Crystal  Space group  Functional  Result  measured
Ca6HfS8  Fm-3m  DFT-HSE06  calculated direct band gap 3.30 eV; density ρ 3.10 g cm⁻³; decomposition energy (negative if stable) -8 meV atom⁻¹  -
W<sub>6</sub>MgO<sub>12</sub>  No. 148  DFT-HSE06  calculated direct band gap 2.17 eV; calculated electronic band gap E<sub>g</sub> with SOC included 2.16 eV  -
beta-cristobalite-type GeO2  I-42d  DFT-HSE06  calculated direct band gap 5.99 eV; calculated electronic band gap E<sub>g</sub> with SOC included 5.80 eV; density ρ 3.50 g cm⁻³; decomposition energy (negative if stable) 10 meV atom⁻¹  GeO2 (phase not stated): density = 4.228 g/cm³ (given as specific gravity); GeO2 (rutile, P42/mnm): band gap = 4.68 eV, band gap = 4.68 eV (10 K, optical absorption)
ZrRaO<sub>3</sub>  No. 221  DFT-r2SCAN  calculated direct band gap 3.86 eV  -
GaPtTa  No. 216  DFT-HSE06  calculated direct band gap 1.65 eV  -
CoCuO<sub>2</sub>  No. 12  r²SCAN+U  calculated direct band gap 1.65 eV  -
ZnBa<sub>2</sub>As<sub>2</sub>  No. 72  DFT-HSE06  calculated direct band gap 1.36 eV  -
trigonal Ge<sub>5</sub>Sb<sub>2</sub>Te<sub>8</sub>  -  DFT-HSE06  calculated direct band gap 0.52 eV  -
HgAg<sub>3</sub>PO<sub>4</sub>  No. 3  HSEsol  calculated direct band gap 0.75 eV; density ρ 8.00 g cm⁻³; decomposition energy (negative if stable) 56 meV atom⁻¹  -
Zn<sub>2</sub>CdSb<sub>3</sub>  No. 14  DFT-HSE06  calculated direct band gap 0.72 eV  -
LuBi3O6  P21/c  DFT-HSE06  calculated direct band gap 3.47 eV  -
Mg2GeO4  Fd-3m  DFT-r2SCAN  calculated direct band gap 4.12 eV  Mg2GeO4 (spinel, Fd-3m): optical gap = 5.1 eV (film, spectroscopic ellipsometry)
beryllium imide  No. 164  DFT-HSE06  calculated direct band gap 4.56 eV  -
Na<sub>2</sub>Si<sub>2</sub>S<sub>5</sub>  No. 60  DFT-HSE06  calculated direct band gap 4.34 eV; density ρ 1.81 g cm⁻³; decomposition energy (negative if stable) 32 meV atom⁻¹  Na2Si2S5 (orthorhombic): density = 2.09 g/cm³ (experimental density)
Cs4PbFeO6  Amm2  r²SCAN+U  calculated direct band gap 0.61 eV; calculated electronic band gap E<sub>g</sub> with SOC included 0.56 eV  -
V<sub>2</sub>Cr<sub>3</sub>TlS<sub>8</sub>  No. 8  DFT-HSE06  calculated direct band gap 1.79 eV  -